Computed values

At the PBE level, TiMo2 (I4/mmm) (on the lattice of WMo2) shows a DOS near EF (about ±0.2 eV) of 0.843 states/eV per atom and an average electron speed at the Fermi level of 4.606 10⁵ m/s.
At the Stillinger-Weber (force field) level, zinc-blende cadmium selenide (-0.8% biaxial strain in the (001) plane) shows a volume per atom of 27 Å³/atom. Measurements on unstrained CdSe (P63mc) find a volume of 28.05 Å³/atom (diffraction).
At the PBEsol level, rock-salt yttrium monosulfide shows a cell length a of 5.459 angstrom, a density of 4.940 g/cm^3 and a ⟨dNN⟩ of 2.729 angstrom. Experiment gives YS (Fm-3m) a = 5.466 Å and a density of 4.95 g/cm³.
According to HSE06, ordered Na0.75Li0.25Cl (Pm-3m) (remark: doubtful: it includes the strain energy of another functional's geometry) has a mixing energy relative to LiCl and NaCl in the Fm-3m structure of 24.06 meV atom⁻¹.
According to PBE+D3(BJ), 2H-SnS2 (P-3m1) (at 6 GPa) has a volume per atom of 20 Å³/atom.
At the HSE06@PBE level, rock-salt magnesium sulfide (+1% biaxial strain in the (001) plane) shows a theoretical band gap of 3.8 eV.
According to PET-OMAD-S (machine-learned potential), zinc-blende CdS (F-43m) (at 2 GPa) has an isotropic aggregate VP of 4.219 km/s, an isotropic aggregate VS of 1.734 km/s and a Debye temperature from elastic constants of 202.6 K. As measured, CdS (P63mc) at ambient pressure has a longitudinal speed of sound of 4.5 km/s (300 K) and a Debye temperature of 219 K. As measured, CdS (hexagonal, point group 6mm, P63mc) at ambient pressure has a transverse speed of sound of 1800 m/s (single crystal, shear mode).
At the GLLB-SC level, rock-salt lithium fluoride (at 3 GPa) (remark: doubtful) shows an orientationally averaged effective hole mass (harmonic average) of 2.778 m_0.